Formula & Symmetry & Case & Functional & Remark & Result & measured \\
\hline
Sc$_{3}$Al(111) slab & Pm-3m & 10.1 Å thick & PET-OMat-S (machine-learned potential) & - & surface energy γ 1.2 J/m^2 & - \\
MgCdS$_{2}$(110) slab & P4/mmm & 8.0 Å thick & DFT-PBEsol & - & VBM depth below vacuum 4.8 eV & - \\
silver thiophosphate & Pmn2$_{1}$ & - & DFT-PBEsol & - & atomic volume 21 Å³/atom & volume = 21.32 Å³/atom (diffraction) \\
Na$_{2}$CdSi & F-43m & - & DFT-r2SCAN & doubtful & near-Fermi-level density of states (DOS, window half-width ≈ 0.2 eV) 0.011 states/eV per atom & - \\
3C-aluminum nitride(110) slab & - & 7.8 Å thick & DFT-PBE & - & surface energy γ 2.2 J/m^2 & - \\
CuPt-ordered Ga$_{2}$AsSb & R3m & - & optB88-vdW & doubtful: it includes the strain energy of another functional's geometry & E$_{f}$ -0.2 eV per atom & - \\
LaSO(110) slab & Cmce & 8.1 Å thick & DFT (LDA) & - & electron affinity 1.8 eV & - \\
Ge$_{2}$SnN$_{4}$ & Pm & - & DFT-PBE & - & E$_{f}$ 0.2 eV per atom & - \\